DFT results

Compound & Space group & System & Functional & Remark & Result & expt. \\
\hline
(100)-oriented MnP-type platinum silicide surface & - & 8.5 Å thin film & PBE & - & workfunction 4.93 eV & PtSi (Pnma): work function = 4.97 eV \\
tetragonal HfTiAg intermetallic & I4mm & (100) surface plane, 4.6 Å thin film & PBEsol & - & surface energy per unit area 2.00 J/m^2 & - \\
orthorhombic WMo3 intermetallic & Cmmm & (010) surface plane, 8.9 Å thin film & PBEsol & doubtful & average DOS within approximately ±0.2 eV of the Fermi level 0.989 states/eV per atom & - \\
(010)-oriented monoclinic palladium nickel germanide PdNiGe2 surface & P2_1/m & 3.5 Å thin film & PBE & doubtful: it includes the strain energy of another functional's geometry & surface energy per unit area 1.07 J/m^2 & - \\
FeSi-type ruthenium monosilicide & P2_13 & - & PBE & doubtful: it includes the strain energy of another functional's geometry & E_form -0.60 eV/atom & RuSi (phase not stated): formation enthalpy = -84.5 kJ/mol (298 K) \\
(001)-oriented cubic lithium fluoride surface & Fm-3m & 9.8 Å thin film & LDA & - & conduction band minimum below the vacuum level 0.86 eV & LiF (Fm-3m): electron affinity = 1 eV (nanostructure, 15 nm nanocrystalline film on Si(001), not epitaxial, (e) \\
(111)-oriented cubic nickel surface & Fm-3m & 8.0 Å thin film & AM05 & - & net spin moment 0.65 μB per atom & - \\
trigonal BaMg2Bi2 intermetallic & P-3m1 & K_Ba, 1/6 substitution & PBE & - & unit-cell edge length a 4.901 Å; unit-cell edge length c 8.346 Å; mean dopant–neighbour distance over the 6 closest atoms 3.594 Å; per-atom volume change ΔV/V0 -0.120 % & - \\
NiGa2S4 & P-3m1 & sheet, 2 layers & r²SCAN & not the ground state & net spin moment 0.29 μB per atom & - \\
tetragonal thorium oxyselenide & P4/nmm & H_i×, 24-atom simulation cell, with respect to the elemental phases & LDA & doubtful: it includes the strain energy of another functional's geometry & ΔEf 1.46 eV & - \\
Sn3SeTe2 & P-3m1 & (10-10) surface, 15.1 Å film & PBEsol & - & conduction band minimum below the vacuum level 4.17 eV & - \\
GaAlO3 & R32 & neutral Al vacancy, 40-atom cell, from the pure elements & LDA & doubtful: it includes the strain energy of another functional's geometry & ΔEf 12.84 eV & - \\
wurtzite GaN & P63mc & - & SevenNet-0 (machine-learned potential) & - & mean atomic volume 11.7 Å^3/atom & volume = 11.52 Å³/atom (diffraction) \\
trigonal Ga9In3Te2SeS9 & P31m & Ga_S× (site 2 of 4), 24-atom supercell & HSE06 & - & computed largest eigenvalue gap in the neighborhood of the Fermi level 0.911 eV; computed energy gap between occupied and unoccupied states 0.000 eV & - \\
orthorhombic Si5CGe4 & Imm2 & - & MACE-MPA-0 (machine-learned potential) & - & E_form 0.18 eV/atom & - \\
(010)-oriented α-lead fluoride surface & - & 3.9 Å thin film & r²SCAN & - & conduction band minimum below the vacuum level 1.85 eV & - \\
defect chalcopyrite cadmium gallium selenide & - & Cd_Ga× (site 2 of 2), 35-atom supercell & r²SCAN & - & average outward breathing displacement of the defect's nearest neighbours 0.199 Å; maximum displacement of a host atom from its unrelaxed position 0.207 Å & - \\
rhombohedral ruthenium palladium silicide RuPdSi4 & R-3m & In_Si (10-fold site), 1/16 substitution & LDA & - & average DOS within approximately ±0.4 eV of the Fermi level 0.394 states/eV per atom & - \\
rhombohedral sodium thallium oxide NaTlO2 & R-3m & Cu_i×, 28-atom simulation cell, with respect to the elemental phases & MACE-MPA-0 (machine-learned potential) & - & ΔEf 1.74 eV & - \\
trigonal Al2InP2As & P3m1 & - & PET-OMat-S (machine-learned potential) & - & E_form -0.42 eV/atom & - \\
orthorhombic SnAg3 & - & Zn_Ag (site 2 of 2), 1/24 substitution & PET-OMat-S (machine-learned potential) & - & substitution energy E_sub 0.13 eV & - \\
zinc-blende boron phosphide & - & - & GFN1-xTB (tight binding) & - & shear modulus (VRH average) 135.0 GPa; Hill Young's modulus EH 317.3 GPa; c11 304.5 GPa; c12 92.03 GPa; c44 158.4 GPa & shear modulus = 136 GPa, Young's modulus = 362 GPa (polycrystal, nanoindentation), C11 = 315 GPa (zincblende), C12 = 100 GPa (293 K), C44 = 160 GPa (zincblende, 298 K, Brillouin scattering) \\
(11-20)-oriented trigonal LaLi3CSe surface & P3m1 & 6.1 Å thin film & PBEsol & - & conduction band minimum below the vacuum level 2.25 eV & - \\
monoclinic GST & Cm & V_Ge× (site 1 of 2), 36-atom simulation cell, with respect to the elemental phases & r²SCAN & doubtful: it includes the strain energy of another functional's geometry & ΔEf 0.35 eV & - \\